Q: What does MS1 give for ilmenite-type NiMnO3?
A: The net magnetization is 0.2 Bohr magnetons per atom.
In experiments on it, the saturation moment per atom is 0.14 μB (ilmenite, approximate, per formula unit).

Q: What does HSE06 give for Heusler Co2FeGe in Fm-3m, No. 225?
A: The net magnetization is 1.5 Bohr magnetons per atom.
In experiments on Co2FeGe (Fm-3m), the saturation moment per atom is 1.435 μB (full-Heusler).